Calculated properties

According to PET-OMAD-S (machine-learned potential), Na₂Mg₂CSe (space group Pmm2) has a formation enthalpy of -0.03 eV per atom.

According to DFT-PBE, a sheet of As2SeS2 has an ionization energy of 5.71 eV.

At the DFT-r2SCAN level, SnMoTe₄ (space group P3m1) shows an electronic density of states near the Fermi level (within about 0.2 eV) of 0.579 states/eV per atom.

According to DFT-PBE, Cu₂CdSnO₄ (space group C2/m) ((001)-plane biaxial strain: +1.5%, cell clamped out of plane) has a mean nearest-neighbour distance of 1.967 angstrom, a shortest Cu–neighbor distance in the first coordination shell of 1.889 angstrom and a longest center-to-vertex distance in the Cu coordination polyhedron of 1.898 angstrom.

At the DFT-PBE level, a sheet of SnGeSe2 (+4% biaxial strain in its plane) shows a calculated lowest direct band-gap energy E_dir of 1.248 eV.

At the DFT-PBE level, Zn3STe2 (space group P3m1) shows a Debye temperature from elastic constants of 241.3 K.

According to MACE-MPA-0 (machine-learned potential), LaBiFe₂O₆ (space group R32) has a cell volume per atom of 12.5 Å³ per atom.

According to PET-OMAD-S (machine-learned potential), In₂GaAl₄Sb₇ (space group Imm2) has a lowest zone-centre optic mode frequency (negative when imaginary) of 33.52 1/cm.

According to rev-vdW-DF2, MnBi₂Te₄ (space group R3̄m) has a lattice parameter a of 4.318 angstrom, a c lattice constant of 41.03 angstrom, a density of 7.394 g/cc, a mean nearest-neighbour distance of 2.996 angstrom, a shortest Bi–neighbor distance in the first coordination shell of 3.058 angstrom and a longest center-to-vertex distance in the Bi coordination polyhedron of 3.297 angstrom. As measured, MnBi2Te4 (R-3m) has a = 4.334, c = 40.91 Å (diffraction).

At the HSE06@PBE level, ordered Ge₀.₂₅Si₀.₇₅O₂ (space group P2/m) (in the ZrSi₃O₈ lattice) shows a calculated lowest direct band-gap energy E_dir of 4.265 eV.

At the GFN1-xTB (tight binding) level, Mo₃ReSe₈ (space group Pmm2) (remark: doubtful: it relaxed to a cell whose proportions differ from the given one's by over 8%) shows a B_0 of 42 GPa.

At the PW91 level, ordered Ge₀.₅Sn₀.₅O₂ (space group P6̄m2) shows a cell volume per atom of 26.1 Å³ per atom.

At the PET-OMat-S (machine-learned potential) level, SrCo₃O₄ (space group Pm3̄m) shows a lowest zone-centre optic mode frequency (negative when imaginary) of -173.6 1/cm.

According to DFT-PBEsol, Li₄AsH (space group I4₁/a) (ε_[001] = -0.75%, uniaxial) has a calculated bandgap energy of 0.88 eV.

At the PBE+rVV10L level, B₂NP (space group P6̄m2) shows a formation enthalpy of 0.14 eV per atom.

At the PBE+D3(BJ) level, HfSnS₄ (space group P3̄m1) (external pressure of 2 GPa) shows an effective mass of electrons of 0.43 mₑ.